Q: What does TPSSh give for vanadium at the silicon position in Cu2SiS3 in Cmc2_1, No. 36 (1 in 6) (remark: doubtful)?
A: The computed largest energy gap near the Fermi level is 0.910 eV.
In experiments on undoped Cu2SiS3 (Cc), the band gap is 2.56 eV (powder).

Task: estimate the HSE06 result for a nanosheet of ordered Sn0.5Ge0.5Se2.
Answer: computed largest energy gap near the Fermi level 1.016 eV and computed energy gap between occupied and unoccupied states 1.016 eV

Task: estimate the AM05 result for Mg_Sn^× in SnGa2MgN4 in Pm, No. 6 (32-atom cell) (remark: doubtful: the moment doesn't fit the electron count, so bands are partly filled on this k-mesh).
Answer: computed largest energy gap near the Fermi level 1.157 eV and computed energy gap between occupied and unoccupied states 0.000 eV

Task: estimate the HSE06 result for SnPb6SSe6 in Cm, No. 8.
Answer: computed largest energy gap near the Fermi level 0.602 eV and computed energy gap between occupied and unoccupied states 0.602 eV

Task: estimate the DD-r2SCANH result for Zr_Ti^× in TiZr2GeO8 in C222, No. 21 (48-atom cell).
Answer: computed largest energy gap near the Fermi level 5.383 eV and computed energy gap between occupied and unoccupied states 5.383 eV

Task: estimate the DSH result for V_O^× (site 2 of 5) in NbAlSc2O7 in Cm, No. 8 (33-atom cell).
Answer: computed largest energy gap near the Fermi level 3.870 eV and computed energy gap between occupied and unoccupied states 3.393 eV

Task: estimate the r2SCAN50 result for RaSr2F6 in I4/mmm.
Answer: computed largest energy gap near the Fermi level 11.46 eV and computed energy gap between occupied and unoccupied states 11.46 eV

Q: What does vdW-DF2 give for Bi_Se (next to 3 Sn) in a sheet of Sn3TeSe8 (1 in 24)?
A: The computed largest energy gap near the Fermi level is 0.284 eV and the computed energy gap between occupied and unoccupied states is 0.000 eV.

Q: What does r2SCAN give for Cu substituting for Mo (site 2 of 2) in beta′-MoO3 in P21/c (1 in 8)?
A: The computed largest energy gap near the Fermi level is 0.888 eV and the computed energy gap between occupied and unoccupied states is 0.888 eV.
Experiment gives undoped MoO3 (orthorhombic alpha-MoO3, Pnma) a band gap of 3.2 eV.

Task: estimate the r2SCAN result for a neutral Li interstitial in B5PAs3Sb in R3m (40-atom cell).
Answer: computed largest energy gap near the Fermi level 0.824 eV and computed energy gap between occupied and unoccupied states 0.000 eV

Task: estimate the PBE0 result for C substituting for N (site 6 of 6) in Sc3GaAl2N6 in P3m1 (1 in 18) (remark: doubtful).
Answer: computed largest energy gap near the Fermi level 2.890 eV

Task: estimate the ωB97X result for Pd_Si in chalcopyrite MgSiP2 (1 in 16) (remark: doubtful).
Answer: computed largest energy gap near the Fermi level 4.742 eV and computed energy gap between occupied and unoccupied states 4.742 eV
As measured, undoped MgSiP2 (chalcopyrite, I-42d) has a band gap of 2.03 eV.

Task: estimate the N12-SX result for chalcopyrite MgSiAs2.
Answer: computed largest energy gap near the Fermi level 1.924 eV and computed energy gap between occupied and unoccupied states 1.924 eV
In experiments on it, the band gap is 1.83 eV.

Task: estimate the HSE06 result for Zn_Mg in SnPb2MgS4 in P-1, No. 2 (1 in 4) (remark: doubtful: the cells may differ in a second way, such as a distortion that only some of them made, so their differences needn't come from the stated change).
Answer: computed largest energy gap near the Fermi level 1.704 eV and computed energy gap between occupied and unoccupied states 1.704 eV

Task: estimate the HSE06 result for Co substituting for Hg in Cu2HgSnS4 in I-42m (1 in 4).
Answer: computed largest energy gap near the Fermi level 0.963 eV, computed energy gap between occupied and unoccupied states 0.963 eV, total magnetization of the cell 3 μB and max. atomic spin moment m_s 2.594 μB
In experiments on undoped Cu2HgSnS4 (I-42m), the band gap is 0.83 eV (powder, UV/Vis/NIR diffuse reflectance).

Q: What does evGW0@r2SCAN give for Si substituting for P in FePS in P21/c (12.5% Si)?
A: The computed largest energy gap near the Fermi level is 0.492 eV and the computed energy gap between occupied and unoccupied states is 0.492 eV.
As measured, undoped FePS (arsenopyrite type, P21/c) has a band gap of 0.25 eV (ceramic, thermal gap, from data above 500 K, resistivity versus temperature).

Task: estimate the HSE06 result for Pb_Sr in BiAuSr2O6 in C2/m, No. 12 (1 in 10).
Answer: computed largest energy gap near the Fermi level 2.472 eV and computed energy gap between occupied and unoccupied states 2.472 eV

Task: estimate the PBEsol result for CeBaN2 in P6_3/mmc, No. 194.
Answer: computed largest energy gap near the Fermi level 0.541 eV and computed energy gap between occupied and unoccupied states 0.541 eV

Task: estimate the PBEsol result for Au_Cd (next to 4 S) in ordered Mg0.4Cd0.6S0.8Te0.2 in I-4m2, No. 119 (1 in 15).
Answer: computed largest energy gap near the Fermi level 1.011 eV and computed energy gap between occupied and unoccupied states 0.000 eV

Q: What does PBEsol give for Si substituting for Al (site 2 of 3) in InAlN2 in Cm (1 in 8)?
A: The computed largest energy gap near the Fermi level is 1.091 eV and the computed energy gap between occupied and unoccupied states is 0.000 eV.
In the lab, Al0.5In0.5N (alloy, wurtzite, P63mc) shows an optical gap of 2.56 eV (film, sputtered on sapphire, degenerate n-type 10^20-10^21 cm-3, Burstein-Moss shifted).

Q: What does HSE06 give for Rb_Ba in TaLaBa2O6 in C2/m, No. 12 (8.33% Rb)?
A: The computed largest energy gap near the Fermi level is 4.842 eV, the total magnetization of the cell is 1 μB and the max. atomic spin moment m_s is 0.084 μB.

Q: What does HSE06 give for Cd_i^× in ordered Cd0.25Zn0.75S0.75Te0.25 in Cm, No. 8 (32-atom cell)?
A: The computed largest energy gap near the Fermi level is 1.069 eV and the computed energy gap between occupied and unoccupied states is 1.069 eV.

Task: estimate the HSE06 result for Co3Cs2S4 in C2/m, No. 12.
Answer: computed largest energy gap near the Fermi level 2.003 eV, computed energy gap between occupied and unoccupied states 2.003 eV and max. atomic spin moment m_s 2.622 μB

Q: What does HSE06 give for Bi_As in cubic AlAs (12.5% Bi)?
A: The computed largest energy gap near the Fermi level is 1.330 eV and the computed energy gap between occupied and unoccupied states is 1.330 eV.
Measurements on undoped AlAs (cubic, F-43m) find a band gap of 2.16 eV (indirect).